Calculated properties

1. MnPd2Al in I4/mmm: PBEsol V/N 14 A^3/atom
2. AlInLi2SSe3 in P1, triclinic: PBE0 theoretical minimum vertical band gap 4.030 eV
3. CuAu in Pm-3m, cubic, biaxial ε_∥ = +2.4%, (001) plane: r²SCAN (remark: doubtful: the k-mesh, or the interpolation on it, may be too coarse) energy relative to the unstrained structure -1.394 meV atom⁻¹
4. coesite (SiO2) in C2/c: Vashishta (force field) V/N 12 A^3/atom [observed: volume 11.38 Å³/atom (diffraction)]